BaSrRu2O6 (Imm2) (+1% biaxial strain in the (001) plane) was studied in DFT-r2SCAN, where its D(E) averaged from about 0.2 eV below to about 0.2 eV above E_F equals 0.218 states/eV per atom, its spin polarization near the Fermi level equals -92.21 % and its largest atomic spin magnetic moment equals 1.090 μ_B.
L10 NiFe (+2.4% biaxial strain in (001), no Poisson relaxation) was studied in DFT (LDA), where its D(E) averaged from about 0.2 eV below to about 0.2 eV above E_F equals 0.730 states/eV per atom, its mean magnitude of the group velocity on the Fermi surface equals 4.044 10⁵ m/s, its spin polarization near the Fermi level equals -40.14 % and its largest atomic spin magnetic moment equals 2.534 μ_B. As measured, unstrained NiFe (alloy, Fm-3m) has an ordered moment of 2.6 μB (for Fe, neutron diffuse scattering).
Within DFT-PBEsol, Ti₆BSi₂ (P6̄2m) is found to have a D(E) averaged from about 0.2 eV below to about 0.2 eV above E_F of 0.653 states/eV per atom.
Within DFT-r2SCAN, Co₄ZnPb (P6̄m2) is found to have a D(E) averaged from about 0.2 eV below to about 0.2 eV above E_F of 0.912 states/eV per atom, a spin polarization near the Fermi level of -68.76 % and a largest atomic spin magnetic moment of 1.950 μ_B.
Within DFT-PBEsol, Ta₃Ti₂C₅ (C2/m) is found to have a D(E) averaged from about 0.2 eV below to about 0.2 eV above E_F of 0.299 states/eV per atom.
Within LDA (VWN), NbVCSi (P4/mmm) is found to have a D(E) averaged from about 0.2 eV below to about 0.2 eV above E_F of 0.670 states/eV per atom and a mean magnitude of the group velocity on the Fermi surface of 4.279 10⁵ m/s.
rock-salt TiN (Fm-3m) was studied in DFT-r2SCAN, where its D(E) averaged from about 0.2 eV below to about 0.2 eV above E_F equals 0.396 states/eV per atom and its mean magnitude of the group velocity on the Fermi surface equals 7.466 10⁵ m/s.
HfTiIr2Si4 (Pm) (at 1.5 GPa) was studied in RPBE, where its D(E) averaged from about 0.2 eV below to about 0.2 eV above E_F equals 0.536 states/eV per atom.
Cd6RuPtC2 (P4/mmm) was studied in DFT-PBEsol, where its D(E) averaged from about 0.2 eV below to about 0.2 eV above E_F equals 0.667 states/eV per atom and its spin polarization near the Fermi level equals -37.10 %.
Within DFT-r2SCAN, Li2NbBiSe6 (R-3) is found to have a D(E) averaged from about 0.2 eV below to about 0.2 eV above E_F of 0.619 states/eV per atom.
Within PBE+D3(BJ), VPtTe₄ (C2/m) (uniaxial ε_[001] = -2.25%, ε_⊥ = 0) is found to have a D(E) averaged from about 0.2 eV below to about 0.2 eV above E_F of 0.557 states/eV per atom, a spin polarization near the Fermi level of 42.01 %, a largest atomic spin magnetic moment of 1.430 μ_B, an E(ε) − E(0) of 4.366 meV per atom and a stress along the uniaxial loading direction (positive for tension) of -2.421 GPa.
CoNi₂Si₆ (Immm) (-1.5% uniaxial deformation along [100]) was studied in DFT-PBEsol, where its D(E) averaged from about 0.2 eV below to about 0.2 eV above E_F equals 0.143 states/eV per atom, its E(ε) − E(0) equals 1.977 meV per atom and its stress along the uniaxial loading direction (positive for tension) equals -3.417 GPa.
Hf₂NbMoN₄ (P3m1) (+1.6% biaxial strain in (0001), no Poisson relaxation) was studied in DFT-PBE, where its D(E) averaged from about 0.2 eV below to about 0.2 eV above E_F equals 0.525 states/eV per atom, its E(ε) − E(0) equals 9.856 meV per atom and its ⟨σ_∥⟩ (tension positive) equals 8.383 GPa.
CoMnO3 (R-3) (+3% uniaxial strain along [0001], other dimensions held) was studied in DFT-PBEsol, where its D(E) averaged from about 0.2 eV below to about 0.2 eV above E_F equals 0.556 states/eV per atom, its largest atomic spin magnetic moment equals 2.592 μ_B, its E(ε) − E(0) equals 7.163 meV per atom and its stress along the uniaxial loading direction (positive for tension) equals 8.835 GPa.
SrVO3 (Pm-3m) (on the lattice of SrMoO3) was studied in PBE+U, where its D(E) averaged from about 0.2 eV below to about 0.2 eV above E_F equals 0.341 states/eV per atom, its spin polarization near the Fermi level equals 100 % and its largest atomic spin magnetic moment equals 1.128 μ_B.
Ta₃Sn (Pm3̄n) (+2.4% biaxial strain in (001), no Poisson relaxation) was studied in DFT-r2SCAN, where its D(E) averaged from about 0.2 eV below to about 0.2 eV above E_F equals 1.007 states/eV per atom.
Within DFT-PBE, ZrSi3Ge4 (Cm) is found to have a D(E) averaged from about 0.2 eV below to about 0.2 eV above E_F of 0.212 states/eV per atom.
Within DFT-PBE, Ni₃Ag₃Sb₂ (P4mm) is found to have a D(E) averaged from about 0.2 eV below to about 0.2 eV above E_F of 0.715 states/eV per atom.
Within rev-vdW-DF2, CrVO₃ (R3c) is found to have a D(E) averaged from about 0.2 eV below to about 0.2 eV above E_F of 0.729 states/eV per atom, a spin polarization near the Fermi level of 91.34 % and a largest atomic spin magnetic moment of 2.954 μ_B.
Mn₃Fe₃GaGe (P4mm) was studied in DFT-r2SCAN, where its D(E) averaged from about 0.2 eV below to about 0.2 eV above E_F equals 0.652 states/eV per atom, its spin polarization near the Fermi level equals -63.07 % and its largest atomic spin magnetic moment equals 2.995 μ_B.
TiPtSe₂Te₂ (Pm) was studied in PBE+D3(BJ) (remark: doubtful), where its D(E) averaged from about 0.2 eV below to about 0.2 eV above E_F equals 0.202 states/eV per atom.
Within rev-vdW-DF2, CuSnO₂ (P4mm) (remark: doubtful) is found to have a D(E) averaged from about 0.2 eV below to about 0.2 eV above E_F of 0.362 states/eV per atom.
Li₃WBr₆ (Fm3̄m) was studied in LAK, where its D(E) averaged from about 0.2 eV below to about 0.2 eV above E_F equals 0.941 states/eV per atom.
Within DFT-PBEsol, Co3In2S2 (R-3m) (+1.5% shear strain between [0001] and [11-20]) is found to have a D(E) averaged from about 0.2 eV below to about 0.2 eV above E_F of 0.718 states/eV per atom, an E(ε) − E(0) of 0.534 meV per atom and a shear stress τ of 0.762 GPa.
Hf₂VCN₂ (P3m1) (using the Ti₂VCN₂ cell parameters) was studied in r2SCAN+rVV10, where its D(E) averaged from about 0.2 eV below to about 0.2 eV above E_F equals 0.327 states/eV per atom.
Within DFT-PBEsol, CoTiF₆ (Fm3̄m) (remark: not the ground state) is found to have a D(E) averaged from about 0.2 eV below to about 0.2 eV above E_F of 0.805 states/eV per atom, a spin polarization near the Fermi level of -100 % and a largest atomic spin magnetic moment of 2.580 μ_B.
Within DFT-PBEsol, ordered Hf₀.₇₅Zr₀.₂₅N (I4/mmm) (+2.4% biaxial strain in (110), no Poisson relaxation) is found to have a D(E) averaged from about 0.2 eV below to about 0.2 eV above E_F of 0.325 states/eV per atom.
Within DFT-PBE, rock-salt columbium carbide (Fm3̄m) ((001) in-plane biaxial strain of -2.4%) is found to have a D(E) averaged from about 0.2 eV below to about 0.2 eV above E_F of 0.343 states/eV per atom and a mean magnitude of the group velocity on the Fermi surface of 8.444 10⁵ m/s.
Nb₂CP (Pmc2₁) (under an applied pressure of 4.5 GPa) was studied in DFT-PBEsol, where its D(E) averaged from about 0.2 eV below to about 0.2 eV above E_F equals 0.530 states/eV per atom.
Within DFT (LDA), PdSb₂S₆ (C2/m) is found to have a D(E) averaged from about 0.2 eV below to about 0.2 eV above E_F of 0.299 states/eV per atom.
InGa₂As₂Sb (P3m1) (+2% biaxial strain in (101̄0), no Poisson relaxation) was studied in DFT (LDA) (remark: doubtful), where its D(E) averaged from about 0.2 eV below to about 0.2 eV above E_F equals 0.032 states/eV per atom.
Within DFT-PBEsol, HfMoN2 (P-6m2) (at 6 GPa) is found to have a D(E) averaged from about 0.2 eV below to about 0.2 eV above E_F of 0.276 states/eV per atom and a mean magnitude of the group velocity on the Fermi surface of 2.598 10⁵ m/s.